Sulfur-site arsenic in AuNa3S2 (space group R-3c) (25% As) was studied in DFT-PBE, where its calculated largest Eg near the Fermi energy equals 1.651 eV and its calculated energy gap between occupied and unoccupied states equals 0.000 eV.
Within rev-vdW-DF2, ordered W0.5Mo0.5S0.5Se1.5 (space group P3m1) is found to have a calculated largest Eg near the Fermi energy of 0.531 eV and a calculated energy gap between occupied and unoccupied states of 0.531 eV.
Zinc-site copper (6-fold site) in Mn3Zn2O8 (space group P6_3mc) (1 in 4) was studied in DFT-HSE06 (remark: doubtful), where its calculated largest Eg near the Fermi energy equals 1.363 eV, its calculated energy gap between occupied and unoccupied states equals 0.665 eV, its net μ_spin per cell equals 17 Bohr magnetons and its highest spin moment of any atom equals 2.994 Bohr magnetons.
ordered Mg0.5Zn0.5SiO3 (space group R3) was studied in LAK, where its calculated largest Eg near the Fermi energy equals 5.319 eV and its calculated energy gap between occupied and unoccupied states equals 5.319 eV.
Within DFT-PBE, a neutral carbon vacancy defect (site 1 of 5) in ordered Ge0.2Si0.8C (space group P3m1) (40-atom cell) is found to have a calculated largest Eg near the Fermi energy of 0.577 eV and a calculated energy gap between occupied and unoccupied states of 0.148 eV.
Measurements on GeBi4Te7 (P-3m1) find a band gap of 0.21 eV (powder, temperature dependence of resistivity in the intrinsic region). GeBi4Te7 (space group P-3m1) was studied in LDA (VWN), where its calculated largest Eg near the Fermi energy equals 0.359 eV and its calculated energy gap between occupied and unoccupied states equals 0.359 eV.
Experimentally, undoped MoTe2 (2H, P63/mmc) has a band gap of 0.88 eV (300 K, infrared measurement at ambient conditions). Sb substituting for Te in 2H-MoTe2 (space group P63/mmc) (1 in 16) was studied in r²SCAN+rVV10, where its calculated largest Eg near the Fermi energy equals 0.464 eV and its calculated energy gap between occupied and unoccupied states equals 0.000 eV.
HfSi3O8 (space group P2) was studied in DFT-PBE, where its calculated largest Eg near the Fermi energy equals 4.698 eV and its calculated energy gap between occupied and unoccupied states equals 4.698 eV.
In experiments on SiC (P63mc), the band gap is 3.0 eV (6H, 298 K). Within HSE06+D3(BJ), 6H-SiC (space group P63mc) is found to have a calculated largest Eg near the Fermi energy of 2.946 eV and a calculated energy gap between occupied and unoccupied states of 2.946 eV.
Within DFT-HSE06, ordered Si0.5Ge0.25Sn0.25 (space group P-4m2) is found to have a calculated largest Eg near the Fermi energy of 0.771 eV and a calculated energy gap between occupied and unoccupied states of 0.771 eV.
Within DFT-PBEsol, a neutral K-on-Ag antisite in KLiAgI3 (space group Pmm2) (24-atom cell) is found to have a calculated largest Eg near the Fermi energy of 2.649 eV and a calculated energy gap between occupied and unoccupied states of 2.649 eV.
Cl substituting for S (next to 3 Cd and 3 Mg) in Mg2CdZnS4 (space group R-3m) (6.25% Cl) was studied in PBE+D3(BJ), where its calculated largest Eg near the Fermi energy equals 1.357 eV and its calculated energy gap between occupied and unoccupied states equals 0.000 eV.